Formula  Symmetry  System  Method  Remark  Result  observed
In2Al2PSb3  P-4m2  -  TPSS  -  hole conductivity effective mass (directional harmonic mean) 0.129 m0  -
C₈H₄Cr₂Se₈P₂  Cmce  -  mBEEF  -  conduction-band effective mass 4.18 m0  -
MgYAg₂  P6₃/mmc  -  MACE-MPA-0 (machine-learned potential)  -  frequency of the lowest Γ-point optical mode (negative values denote imaginary frequencies) 67.09 cm⁻¹  -
Ir₃Si  Fm3̄m  -  DFT (r2SCAN)  -  density of states within about 0.2 eV of the Fermi energy 1.316 states/eV per atom; average Fermi velocity 2.365 10⁵ m/s  -
CsBrI₆  R3̄m  -  DFT (r2SCAN)  -  strong-absorption edge at α = 10 × 10⁴ cm⁻¹ 1.690 eV; reflectivity at 589 nm 18.28 %; RI at 589 nm 2.309; RI at 193 nm 1.895; extinction coefficient at 193 nm 0.554  -
hexagonal diamond Si  P63/mmc  +0.75% shear strain between [11-20] and [0001]  GFN1-xTB (tight binding)  -  computed band gap 0.47 eV  unstrained Si (4-layer polytype, P63/mmc): band gap = 1.2 eV (optical transmission)
TiFeGe  P6₃/mmc  -  DFT (r2SCAN)  -  ρ 7.380 g/cm3; mean nearest-neighbour distance 2.484 Å; lattice constant a 4.146 Å; c lattice constant 5.331 Å; mean Ti-site bond distance (CN = 14) 2.729 Å  -
akimotoite (MgSiO3)  R-3  -3% uniaxial strain along [1-100]  AK13  doubtful  hole conductivity effective mass (directional harmonic mean) 1.862 m0  -
Hf6InGaN  F-43m  -  LAK  -  density of states within about 0.2 eV of the Fermi energy 0.791 states/eV per atom  -
Ba3Ta2CrO9  P-3m1  +2% uniaxial strain along [0001]  MACE-MPA-0 (machine-learned potential)  -  mean atomic volume 14.4 Å³/atom  -
Ge₄SPoTe₂  Fmm2  -  PET-MAD-S 1.6 (machine-learned potential)  without LO-TO splitting  ω_max(Γ) 253 cm⁻¹  -
V₂Ag₅  I4/mmm  -  MACE-MPA-0 (machine-learned potential)  doubtful: it relaxed to a cell whose proportions differ from the given one's by over 8%  mean atomic volume 16.7 Å³/atom  -